Q: What does HSE06+D3 give for SO3 in Ama2?
A: The atomic volume is 13.3 Å³ per atom.
Experiment gives SO3 (Pna21) a volume of 14.34 Å³/atom (diffraction).

Task: estimate the DFT-PBEsol result for Ge4SeTe3 in No. 6.
Answer: Debye temperature from elastic constants 257.4 K

Q: What does DFT-PBEsol give for Sr2Ca2Bi2Se in I4/mmm?
A: The CBM effective mass is 0.05 mₑ.

Task: estimate the HSE06+D3(BJ) result for C26H26Br2N2Se3 in No. 2 (remark: doubtful: the cell isn't fully relaxed).
Answer: CBM effective mass 1.70 mₑ

Task: estimate the DFT-HSE06 result for CdLi2SiS4 in No. 121.
Answer: calculated smallest valence-to-conduction band gap at the same k-point 3.969 eV
Experiment gives CdLi2SiS4 (orthorhombic, Pmn21) a band gap of 3.76 eV.

Task: estimate the DFT-PBEsol result for NbSrSb2 in No. 166.
Answer: density of states N(E) averaged over approximately EF ± 0.2 eV 0.654 states/eV per atom and avg. Fermi velocity vF 3.311 10⁵ m/s

Task: estimate the DFT-r2SCAN result for NaH6PO6 in No. 19 (under an applied pressure of 7.5 GPa).
Answer: volume change -17.67 %

Q: What does DFT-PBEsol give for K2TaNbO6 in Cm (-1% uniaxial strain along [001])?
A: The atomic volume is 12.7 Å³ per atom.

Q: What does r2SCAN+D3(BJ) give for C6H6IP in No. 11 (under uniaxial strain of -1.6% in the [010] direction) (remark: doubtful)?
A: The harmonic mean of the directional hole effective masses is 3.004 mₑ.

Task: estimate the DFT-HSE06 result for Sr2CaAsPO8 in R3m.
Answer: strong-absorption onset (α = 10 μm⁻¹) 7.506 eV, optical reflectivity at a wavelength of 589 nm 7.179 %, index of refraction at 589 nm 1.732, extinction coefficient at 589 nm 0.000, index of refraction at 193 nm 1.979 and extinction coefficient at 193 nm 0.000

Task: estimate the r2SCAN+D3(BJ)-ATM result for Sn5C4O in No. 166.
Answer: atomic volume 13.8 Å³ per atom

Task: estimate the SCAN+rVV10 result for MgSrSSe in No. 160.
Answer: atomic volume 23.5 Å³ per atom

Task: estimate the DFT-PBEsol result for zinc-blende manganese telluride (remark: not the ground state).
Answer: elastic tensor component C12 28.11 GPa, elastic tensor component C44 13.77 GPa, largest local spin magnetic moment μ_spin 4.150 Bohr magnetons, νH 0.358, polycrystalline longitudinal elastic wave velocity vl 3.027 km/s and transverse wave speed cT in a polycrystalline solid 1.422 km/s
As measured, MnTe (F-43m) has a C12 of 31 GPa (film, Brillouin light scattering) and a C44 of 14.7 GPa (film, Brillouin light scattering). As measured, MnTe (P63/mmc) has an ordered moment of 4.35 μB (single crystal, for Mn, single-crystal neutron diffraction at 90 K). As measured, MnTe (hexagonal, P63/mmc) has a longitudinal speed of sound of 3.32 km/s (306 K, in 40 kOe magnetic field) and a transverse speed of sound of 1.73 km/s (321 K, in 40 kOe magnetic field).

Task: estimate the DFT-PBEsol result for SnIn4Se8 in No. 160.
Answer: E_f -0.45 eV atom⁻¹

Task: estimate the DFT-HSE06 result for Tl2BaSe2O8 in No. 166.
Answer: CBM effective mass 0.89 mₑ

Q: What does AM05 give for Cr3GaTiSe8 in R3m (spins parallel)?
A: The net magnetic moment μ is 0.69 Bohr magnetons per atom.